DFT results

formula	space group	case	method	remark	result	measured
Ag3PS4	I-42m	-	HSE06	-	volume per atom 22.0 Å³ per atom	Ag3PS4 (Pmn21): volume 21.32 Å³/atom (diffraction)
rhombohedral elemental antimony	#166	-	r2SCAN+D3(BJ)	-	calculated density 6.600 g/cm³; mean distance to the closest neighbouring atom 2.916 Å; lattice constant a 4.328 Å; cell length c 11.33 Å; average of the 3 shortest interatomic distances from the Sb site 2.916 Å	density 6684 kg/m³ (α, 293 K), a = 4.31, c = 11.25 Å (rhombohedral)
Pt2VSe3Te3	#8	-	r2SCAN+rVV10	-	density of states within about 0.2 eV of the Fermi energy 0.356 states/eV per atom; degree of spin polarisation around EF 30.84 %; highest spin moment of any atom 1.841 Bohr magnetons	-
VFe2Pd6	Fmmm	-1% uniaxial strain along [001]	PBEsol	doubtful	lattice constant a 3.849 Å; lattice parameter b 11.25 Å; cell length c 11.38 Å; calculated density 10.80 g/cm³; mean distance to the closest neighbouring atom 2.597 Å; shortest Pd nearest-neighbour distance 2.594 Å	-
Co3Ag2Cu	C2/m	-	r2SCAN	-	total magnetic moment per atom 0.92 μ_B/atom	-
IrNiCu2	C2/m	+1% biaxial strain in the (100) plane	PET-OMat-S (machine-learned potential)	-	E(ε) − E(0) 2.917 meV per atom; average in-plane stress (σxx + σyy)/2 (tensile > 0) 3.755 GPa	-
Fe6C3N2	#166	at p = 4 GPa	r2SCAN	-	lattice constant a 3.162 Å; cell length c 33.95 Å; calculated density 6.766 g/cm³; mean distance to the closest neighbouring atom 1.823 Å; shortest C nearest-neighbour distance 1.826 Å; longest C bond length in the first coordination shell 1.992 Å	-
PtS2Cl6	P-1	at 2 GPa	rev-vdW-DF2	-	volume per atom 22.5 Å³ per atom	-